Calculated properties

Compound; Space group; System; Functional; Remark; Result; expt.
In3Al2P5; C2/m, monoclinic; (010) surface, 5.6 Å thick layer; r2SCAN+SOC; -; calculated band gap 0.00 eV; In3Al2P5 (alloy, P63mc): band gap 2.23 eV (nanostructure, 300 K, photoluminescence)
La2ScPdO6; C2/m, monoclinic; -; HSE03; doubtful: the average over energy may be far from the value at the Fermi level itself, and can even change the other way; D(E) averaged from about 0.4 eV below to about 0.4 eV above E_F 0.244 states/eV per atom; -
Mg2Cd3STe4; Cm, monoclinic; (010) surface, 6.7 Å thick layer; DFT-r2SCAN; -; CBM depth below vacuum 3.43 eV; -
Ba2Ir3AgSn4; P-4m2, tetragonal; Vac_Sn[0] (site 3 of 3), periodic cell with 30 atoms; DFT-r2SCAN; -; D(E) averaged from about 0.4 eV below to about 0.4 eV above E_F 0.565 states/eV per atom; -
Rh5NiAl6; Immm, orthorhombic; -; DFT-PBEsol; -; E_form -1.00 eV per atom; -
FrRb2Br3; P-3m1, trigonal; -; DFT-PBEsol; -; lowest optical phonon frequency at Γ (imaginary shown as negative) 36.00 cm⁻¹; -
laitakarite (Bi4Se2S); -; Bi_Se[0], 28 atoms per supercell, pure elements as reference; DFT-r2SCAN; doubtful: it includes the strain energy of another functional's geometry; formation enthalpy 1.03 eV; -
SnGeSi6; Amm2, orthorhombic; In_Ge, 1 in every 4 substituted; DFT-PBEsol; doubtful; substitution energy 0.75 eV; -
CaYSe2; P4/mmm, tetragonal; S_Se (next to 4 Ca and 2 Y), 12.5% S substitution; DFT-r2SCAN; -; D(E) averaged from about 0.4 eV below to about 0.4 eV above E_F 0.315 states/eV per atom; -
gamma′-Ni3Al; -; C_i[0], periodic cell with 32 atoms; DFT-PBEsol; -; "D(E) averaged from about 0.4 eV below to about 0.4 eV above E_F 0.883 states/eV per atom; total spin moment per cell 0.003 μB; highest spin magnetic moment among all atomic sites 0.000 μB"; -
YNi2Ge; P6_3/mmc, hexagonal; -; DFT-PBEsol; -; E_form -0.64 eV per atom; -
MgN6; Fddd, orthorhombic; -; PET-OMAD-S (machine-learned potential); doubtful: it relaxed to a cell whose proportions differ from the given one's by over 8%; B_0 9 GPa; -
BaNiGa2; Cmcm; -; r2SCAN+rVV10; -; calculated band gap 0.00 eV; -
LaIr2O6; P-31m, trigonal; Vac_Ir[0], periodic cell with 27 atoms; DFT (LDA); -; "D(E) averaged from about 0.4 eV below to about 0.4 eV above E_F 0.770 states/eV per atom; total spin moment per cell 0.003 μB; highest spin magnetic moment among all atomic sites 0.001 μB"; -
Rh5Cu; P4/mmm, tetragonal; (101) surface, 10.4 Å thick layer; WC; doubtful: it includes the strain energy of another functional's geometry; surface energy σ 2.58 J m-2; -
Mg4Ag2InGaS8; Amm2; -; DFT-PBEsol; -; "Hill-averaged Poisson ratio 0.367; longitudinal sound velocity v_l (polycrystalline) 4.956 km/s; isotropic aggregate V_S 2.273 km/s; Debye temperature Θ_D from the average sound velocity 270.5 K"; -
cubic Rb2LiInF6; No. 225; potassium at the rubidium position, 1-in-8 replacement; DFT-HSE06; doubtful: it includes the strain energy of another functional's geometry; substitution energy -0.05 eV; -
Ti4Mo3; Cm, monoclinic; (010) surface, 7.9 Å thick layer; PET-MAD-S 1.6 (machine-learned potential); -; surface energy σ 2.65 J m-2; -
wolframite-type ScNbO4; P2/c, monoclinic; vanadium atom occupying a Sc lattice site, 1 in every 4 substituted; DFT-HSE06; -; "calculated maximum gap around the Fermi energy 3.103 eV; calculated HOMO-LUMO energy gap ΔE_HL 3.103 eV; total spin moment per cell 2 μB; highest spin magnetic moment among all atomic sites 1.668 μB"; undoped ScNbO4 (monoclinic wolframite-type, P2/c): band gap 4.8 eV (powder, UV-vis diffuse reflectance)
Hf3Si2; P4/mbm, tetragonal; (101) surface, 9.6 Å thick layer; rev-vdW-DF2; -; D(E) averaged from about 0.2 eV below to about 0.2 eV above E_F 0.773 states/eV per atom; -
InAl7N8; Pm, monoclinic; Vac_N[0] (site 5 of 8), 32 atoms per supercell, pure elements as reference; MACE-MPA-0+D3(BJ) (machine-learned potential); -; formation enthalpy 5.46 eV; -
MgScNi; Cmcm, orthorhombic; -; DFT-HSE06; doubtful: it includes the strain energy of another functional's geometry; E_form -0.35 eV per atom; -
Sc6Ge2PTe3; C2/m, monoclinic; -; r2SCAN+D3(BJ)-ATM+SOC; -; cell volume per atom 22.5 Å^3/atom; -
orthorhombic SrSnO3; Pnma; (001) surface, 5.7 Å film; DFT-HSE06; -; E_vac − E_VBM 6.01 eV; SrSnO3 (Pnma): ionisation energy 7.923 eV (film, 11 nm, in situ UPS)
glaserite-type K3NaMo2O8; P-3m1, trigonal; F_i[0], 42 atoms per supercell, pure elements as reference; DFT-r2SCAN; -; formation enthalpy -1.15 eV; -
Zr3Fe; Cmcm, orthorhombic; -; HSEsol; -; calculated band gap 0.00 eV; -
Pd4CoCu3O8; R-3m; -; DFT-HSE06; -; magnetic moment 0.38 μB per atom; -
WCo4Rh4; Cm, monoclinic; -; r2SCAN+rVV10; -; magnetic moment 1.00 μB per atom; -
Sc4Pd2CuIn; R-3m, rhombohedral; (10-10) surface, 6.8 Å thick layer; DFT-PBEsol; -; vacuum work function 3.51 eV; -
In2GaP2Sb; Cm, monoclinic; (010) surface, 6.3 Å thick layer; DFT-r2SCAN; -; E_vac − E_VBM 5.15 eV; -
VPdS2; P-6m2; (11-20) surface, 9.2 Å film; DFT (LDA); -; D(E) averaged from about 0.2 eV below to about 0.2 eV above E_F 0.585 states/eV per atom; -
ε-Fe5Al8; -; Au_Al (12-fold site), 1 in every 16 substituted; MVS; -; "D(E) averaged from about 0.4 eV below to about 0.4 eV above E_F 0.464 states/eV per atom; spin polarization P close to the Fermi level -55.84 %; highest spin magnetic moment among all atomic sites 2.412 μB"; -